Within r2SCAN, SrRu2P2 (I4/mmm) is found to have a ρ_0 × λ (∥ c) of 24.22 10⁻¹⁶ Ω m².
Within PBEsol, PtPdAgGa (P4mm) is found to have a c13 of 151.3 GPa, a c33 of 211.8 GPa, a c44 of 73.14 GPa, an unscreened plasma energy averaged over polarisation directions of 6.705 eV, an intraband plasma frequency ω_p (E ∥ ab) of 6.230 eV and an intraband plasma energy for polarisation parallel to the c axis of 7.567 eV.
ZrPt5 (Cmmm) was studied in rev-vdW-DF2, where its average DOS within approximately ±0.2 eV of the Fermi level equals 0.750 states/eV per atom.
Cu3TaS2Te2 (Cmm2) was studied in HSE06, where its theoretical direct gap E_g,dir equals 2.476 eV.
Within BEEF-vdW, AgSc2AsSe2 (I-4m2) is found to have a softest optical mode frequency at q = 0 (negative if unstable) of 29.76 1/cm.
Within LDA, Pb6CdSTe6 (R3m) (biaxially strained by +0.75% in the (0001) plane) is found to have a theoretical direct gap E_g,dir of 0.548 eV.
NaAgCdGeSe4 (I-4) was studied in DD-RSH-CAM, where its theoretical energy gap equals 2.29 eV.
Within HSE06, BaSrCu2P2 (P-3m1) is found to have a shear modulus (VRH average) of 46.10 GPa, a polycrystalline Young's modulus (Hill) of 111.5 GPa, a c11 of 141.6 GPa, a c12 of 31.40 GPa, a c13 of 32.41 GPa and a c33 of 105.2 GPa.
Within r2SCAN, Li5Ni (P-62m) is found to have a calculated density of 1.669 g/cm³, a nearest-neighbor distance averaged over all atoms of 2.684 Å, an a-axis length of 4.881 Å, a unit cell dimension c of 4.505 Å and an average distance from the Ni site to its 12 nearest neighbors of 2.761 Å.
Within r2SCAN+D3(BJ), TaMoS3Te (P3m1) (biaxially strained by +2% in the (0001) plane) (remark: doubtful: two programs disagree under rVV10) is found to have a magnetic moment of 0.13 Bohr magnetons per atom.
Within HSE06, Li2Ba2ZrS5 (C2/m) (biaxially strained by -1% in the (001) plane) is found to have a theoretical direct gap E_g,dir of 2.203 eV.
Within PBEsol, NaCl-type InAs (biaxially strained by +2% in the (001) plane, cell otherwise fixed) is found to have a theoretical energy gap of 0.00 eV. In the lab, unstrained InAs (F-43m) shows a band gap of 0.35 eV (298 K).
Within r2SCAN, K2ScInO4 (P2/m) (on the lattice of K2TlInO4) is found to have a static ε_r of 19.9.
Within r2SCAN, CsCl-type BaTe is found to have a volume of 38.2 Å3/atom. Experiment gives BaTe (Fm-3m) a volume of 42.62 Å³/atom (diffraction).
Mo2ZnC (P-6m2) was studied in PBEsol, where its volume equals 12.7 Å3/atom.
Within r2SCAN, wurtzite ZnO (P63mc) (-2.25% biaxial strain in the (10-10) plane) is found to have a softest optical mode frequency at q = 0 (negative if unstable) of 88.16 1/cm, an average lattice thermal conductivity at 300 K of 47.02 W/(m·K), a κ_lat ⊥ c at 300 K of 44.88 W/(m·K), a κ_ph ∥ c at 300 K of 51.30 W/(m·K) and an isotropic average of the lattice thermal conductivity tensor at 300 K in the absence of isotopic disorder of 52.27 W/(m·K). Experiment gives unstrained ZnO (P63mc) a thermal conductivity of 0.6 W/(cm K) and a thermal conductivity of 54 W/(m K) (single crystal, along c, 300 K). Experiment gives unstrained ZnO (wurtzite, P63mc) a thermal conductivity of 60 W/(m K) (in the basal plane).
LiInF4 (Cmmm) was studied in PBEsol, where its bulk modulus B equals 59 GPa.
Within r2SCAN, ZrMn3CoCu (R3m) (remark: doubtful: it relaxed to a cell whose proportions differ from the given one's by over 8%) is found to have a magnetic moment of 1.76 Bohr magnetons per atom.
MgTlAsCl6 (P312) (on the lattice of MgTlSbCl6) was studied in HSE06 (remark: without LO-TO splitting), where its highest phonon wavenumber at q = 0 (without LO–TO splitting) equals 281 1/cm.
Within PBEsol+DMFT, Ti2Ge2O7 (C2/m) is found to have a maximum long-time d-shell magnetic moment in the paramagnetic phase of 0.586 μ_B, a max. d-shell μ_inst of 1.321 μ_B and a quasi-particle mass in units of the bare band mass of 2.432.
MgTlP (P4/nmm) was studied in PET-OMAD-S (machine-learned potential), where its volume equals 23.2 Å3/atom.
Within PBEsol, Ge3C5 (P1) is found to have a theoretical energy gap of 0.00 eV.
TaS2 (R-3m) (-0.8% [1-100] uniaxial strain) was studied in r2SCAN+D3(BJ), where its a-axis length equals 3.344 Å, its unit cell dimension c equals 18.15 Å, its calculated density equals 6.914 g/cm³, its nearest-neighbor distance averaged over all atoms equals 2.460 Å, its shortest S–X distance (X in the first shell) equals 2.460 Å and its maximum distance from S to its first-shell neighbors equals 2.463 Å. As measured, unstrained TaS2 (2s, P63/mmc) has a density of 6.93 g/cm³ (x-ray).
Within r2SCAN, TiV3C4 (Pmm2) (remark: without LO-TO splitting) is found to have a highest phonon wavenumber at q = 0 (without LO–TO splitting) of 714 1/cm.